Calculated properties

At the DFT-PBEsol level, Ge3Si3SeN7 [R3] (close pair) shows a lattice constant a of 9.842 Å, a unit-cell parameter c of 11.81 Å and a minimum distance between the two selenium atoms of 3.038 Å. At the DFT (LDA) level, Hg(Ga) (site 2 of 4) in Ga4TeSe2S [P3m1] (1 in 16) (remark: doubtful) shows a total spin magnetic moment of the cell of 0.463 μB and a largest on-site spin moment of 0.040 μB. As measured, TiSe2 (P-3m1) has a plasma energy of 0.992 eV (single crystal, in the basal plane, 300 K, Drude-Lorentz fit to infrared reflectance). At the PBE+D3(BJ) level, TiSe2 [C2/m] shows a N(E) within ~0.4 eV of EF of 0.328 states/eV per atom, a direction-averaged ωp of 2.821 eV and a product of resistivity and electron mean free path, averaged over directions of 30.12 10⁻¹⁶ Ω m². According to LAK, In(Si) in 2H-carborundum (1 in 18) (remark: doubtful: the moment doesn't fit the electron count, so bands are partly filled on this k-mesh) has a total spin magnetic moment of the cell of 0.849 μB and a largest on-site spin moment of 0.091 μB.